First-principles data

BaPdN (space group P42/mmc)
functional: DFT-r2SCAN
average volume per atom: 21.0 Å³ per atom

K2Li2ZrSe4 (space group C2/m)
functional: MACE-MPA-0+D3(BJ) (machine-learned potential)
average volume per atom: 23.5 Å³ per atom

Ag$_{3}$TaSSe$_{3}$ (space group R3m), under biaxial strain of -1.5% in the (0001) plane
functional: DFT-r2SCAN
average volume per atom: 29.2 Å³ per atom

Al2HfN2 (space group C2/m)
functional: rVV10
average volume per atom: 11.8 Å³ per atom

Ti6W3Ni2Pd (space group Immm)
functional: DFT-PBEsol
average volume per atom: 14.5 Å³ per atom

BaAu3Si (space group R3m)
functional: PET-MAD-S 1.6 (machine-learned potential)
average volume per atom: 23.5 Å³ per atom

K2TlVSe4 (space group I-42m)
functional: DFT-HSE06
average volume per atom: 31.3 Å³ per atom

tantalum niobium carbide Ta$_{5}$NbC$_{6}$ (space group P$\bar{6}$2m)
functional: PET-OMAD-S (machine-learned potential)
average volume per atom: 12.0 Å³ per atom

V$_{3}$Ni$_{2}$ intermetallic (space group I4/mmm)
functional: DFT-r2SCAN
average volume per atom: 11.9 Å³ per atom

CaIrSn intermetallic (space group P4/nmm), pressurized to 1.5 GPa
functional: AM05
average volume per atom: 22.1 Å³ per atom

vanadium nickel silicide V$_{2}$NiSi$_{2}$ (space group Immm)
functional: DFT-HSE06
average volume per atom: 12.3 Å³ per atom

bismuth niobium oxide BiNbO$_{4}$ (space group Cmc2$_{1}$)
functional: rVV10
average volume per atom: 14.2 Å³ per atom
expt.: BiNbO4 (P-1): volume = 13.55 Å³/atom (diffraction)